Calculations on monoclinic In$_{6}$GaAlN$_{8}$ (Pm) with SevenNet-l3i5+D3(BJ) (machine-learned potential) yield an elastic Debye temperature of 404.4 K.
In the lab, Y (P63/mmc) shows a volume of 33.01 Å³/atom (diffraction). With PET-OMat-S (machine-learned potential), we obtain for hcp Y (P63/mmc) a volume of 32.9 Å³ per atom.
Calculations on Sn3As5 (R3m) (at 1 GPa) with rev-vdW-DF2 yield a calculated band gap of 0.00 eV.
Calculations on rhombohedral BiFeO3 (R3c) with PBE (remark: doubtful) yield an electron effective mass of 8.10 electron masses.
Experimentally, WS2 (P63/mmc) has a Young's modulus of 302.4 GPa (monolayer). With GFN1-xTB (tight binding), we obtain for 3R-WS2 (R3m) a shear modulus (Hill average) of 38.60 GPa, a Young's modulus (Hill average) of 95.93 GPa, an elastic constant C11 of 207.2 GPa, an elastic constant C12 of 39.99 GPa and an elastic constant C13 of 15.34 GPa.
With LDA (VWN), we obtain for hexagonal InGaSe$_{2}$ (P-6m2) a calculated smallest direct gap of 0.272 eV.
Calculations on TaVS5 (I4mm) (at 1.5 GPa) with PBEsol yield a lattice constant a of 6.235 Å, a lattice constant c of 10.82 Å, a density of 3.095 g/cm³, a mean distance to the nearest neighbour of 2.191 Å, a shortest distance from V to its first shell of neighbours of 2.135 Å and a longest distance from V to its first shell of neighbours of 2.210 Å.
Calculations on hexagonal CsK$_{2}$ (P6$_{3}$/mmc) (-2% biaxial strain in the (0001) plane) with PBEsol (remark: doubtful) yield an energy relative to the unstrained cell of 3.185 meV/atom.
Calculations on triclinic Co$_{2}$Ir$_{2}$NiCu$_{3}$ (P1) (-0.8% biaxial strain in the (001) plane) with PBE yield a volume of 12.3 Å³ per atom.
Calculations on trigonal TaNbC (P3m1) with LDA yield a density of states at the Fermi level of 0.288 states/eV per atom.
With PBEsol, we obtain for Zn5HgSTe5 (Cm) a volume of 27.4 Å³ per atom.
With PBE, we obtain for hexagonal Cu$_{2}$SSe (P-6m2) (at 9 GPa) a calculated band gap of 0.00 eV.
Measurements on GaP (P63mc) find a = 3.842, c = 6.335 Å (nanostructure, synchrotron X-ray diffraction). Measurements on unstrained GaP (cubic, F-43m) find a density of 4.138 g/cm³ (300 K). With PBE, we obtain for wurtzite gallium phosphide (P6$_{3}$mc) (-0.75% biaxial strain in the (0001) plane) a lattice constant a of 3.851 Å, a lattice constant c of 6.410 Å, a density of 4.062 g/cm³, a mean distance to the nearest neighbour of 2.368 Å, a shortest distance from Ga to its first shell of neighbours of 2.368 Å and a longest distance from Ga to its first shell of neighbours of 2.389 Å.
Calculations on monoclinic Hf$_{4}$Cr$_{3}$N$_{7}$ (C2/m) with r2SCAN yield a density of states within about 0.4 eV of the Fermi level of 0.273 states/eV per atom, a spin polarisation near the Fermi level of 10.50 % and a largest spin moment on one atom of 3.069 μB.
As measured, unstrained Ga2O3 (C2/m) has a volume of 10.44 Å³/atom (273 K, diffraction). Calculations on beta-gallium(III) oxide (+4.5% biaxial strain in the (001) plane) with PBEsol yield a volume of 11.3 Å³ per atom.
With HSE06@PBE, we obtain for a free-standing 2D crystal of Bi$_{2}$Sb$_{2}$Se$_{3}$TeS$_{2}$ a calculated smallest direct gap of 1.329 eV.